compound  symmetry  system  theory  remark  net magnetic moment [μB/atom]  measured
Cd1 Hg1 Mn2 S4  P3m1, trigonal  -  HSE06  not the ground state  1.25  -
cubic perovskite SrFeO3  Pm-3m, cubic  AFM, alternating (001) planes  PBE  -  0.00  SrFeO3 (Pm-3m): saturation moment per atom 0.7 μB (in a saturating field, 4 K, pulsed-field magnetization along [111])
Nd2Hf2O7  Fd-3m  -  LDA+U  -  0.55  -
CdCr2S4 thiospinel  -  biaxially strained by +2.25% in the (001) plane  RPBE  -  0.86  CdCr2S4 (spinel, Fd-3m): saturation moment per atom 0.793 μB (single crystal, 4.2 K, vapor transport grown)
HfTiV2O8  Cm  +1.2% biaxial strain in the (010) plane  PBEsol  -  0.17  -
Ba1 Mn2 O6 Sr1  P-6m2, hexagonal  uniaxially strained by -1.2% along [1-100]  r2SCAN  not the ground state  0.60  -
B2 Co3 Ni1  Fmm2, orthorhombic  uniaxially strained by -0.75% along [010]  vdW-DF-cx  -  0.39  -
Al1 Co1 Ni1 Pt1  Pmmm, orthorhombic  uniaxially strained by +2% along [001]  PBE  -  0.45  -
La4 Li1 Ni1 O8  Cmmm, orthorhombic  -  PBE+U  -  0.07  -
Cl2 Co1  -  atomically thin sheet, both in-plane lattice constants changed by +3.6%  HSE06  -  1.00  -
Ca1 Cr1 O5 Si1  C2/c, monoclinic  -  PBE+U  -  0.25  -
ordered VSe0.5Te1.5  P3m1, trigonal  -  LDA  -  0.28  -
Ni2 O3 Pb1  Cmmm, orthorhombic  at p = 2 GPa  r2SCAN  -  0.21  -
Ge6 Mn4 Ta3 V3  P-62m, hexagonal  -  PBE  -  0.57  -
Fe4 Ni3 Pt1  P4/mmm, tetragonal  -  PBEsol  -  1.59  -
Cr1 Mn1 O4  Cmmm, orthorhombic  at p = 10 GPa  r2SCAN  -  0.17  Mn0.5Cr0.5O2 (alloy, orthorhombically distorted rutile, CaCl2 type, Pnnm) at ambient pressure: saturation moment per atom 0.107 μB
NbW3CrN5  P3m1  -1% biaxial strain in the (0001) plane  PBEsol  -  0.05  -
Ni6 Sc1 Si6  P6/mmm, hexagonal  -  PBE  -  0.00  -
Mn2PBr  Cm  +1% uniaxial strain along [100]  PBE  -  0.00  -
Fe1 La2 Mn1 O6  R-3, rhombohedral  under uniaxial strain of +2% in the [0001] direction, other dimensions fixed  PBEsol  not the ground state  0.10  -
Co7 Fe1  P4/mmm, tetragonal  uniaxially strained by -0.5% along [100]  PBEsol  -  1.73  -
pyrolusite (MnO2)  -  biaxially strained by -1.5% in the (001) plane  PBEsol  -  0.00  -
ilmenite-type MnNiO3  -  -  PBEsol+U  -  0.20  saturation moment per atom 0.152 μB (0 K)
Fe2 Ni8 Pd1 Pt1  Pm, monoclinic  uniaxially strained by -3% along [001]  PBE  -  0.95  -
B2 O12 Sr3 V3  P-62m, hexagonal  -  r2SCAN  -  0.15  -
Nb3Mn3Al2  R3m  -  PBE  -  0.65  -
Ag1 Co1 Cu6  P4/mmm, tetragonal  -  optB88-vdW  -  0.13  -
Mg1 Mn1 Se2  P-4m2, tetragonal  at p = 1 GPa  r2SCAN  -  0.00  -
Al1 Bi2 Fe1 O6  R3, rhombohedral  under uniaxial strain of +3% in the [0001] direction, other dimensions fixed  HSEsol  not the ground state  0.50  -
Fe1 Nb1 S4  P-6m2, hexagonal  -  LDA  -  0.19  -
Fe3 Ni1 Pt2  P4/mmm, tetragonal  -  LDA  not the ground state  1.66  -
Bi2 Cr1 O5  Cmc2_1, orthorhombic  -  PBE+U  -  0.25  -